Benchmark for C6H8N2O2 (P21/c)

Volume: calculated: BEEF-vdW 9.701 Å³/atom; PET-OMAD-S+D3(BJ) (machine-learned potential) 8.241 Å³/atom; r2SCAN+D4 8.499 Å³/atom; PBEsol+D3 7.953 Å³/atom; rVV10 8.479 Å³/atom; HSE06+D3(BJ) 8.719 Å³/atom; r2SCAN+D3(BJ)+SOC 8.416 Å³/atom; CHGNet 0.3.0+D3(BJ) (machine-learned potential) 8.131 Å³/atom; r2SCAN+rVV10 8.3 Å³/atom; r2SCAN+D3(BJ)-ATM 8.516 Å³/atom; HSE06+D3 8.627 Å³/atom; r2SCAN+D3(BJ) 8.432 Å³/atom | experiment: 9.13 Å³/atom (100 K, diffraction); 8.64 Å³/atom (173 K, diffraction); 9.31 Å³/atom (293 K, diffraction)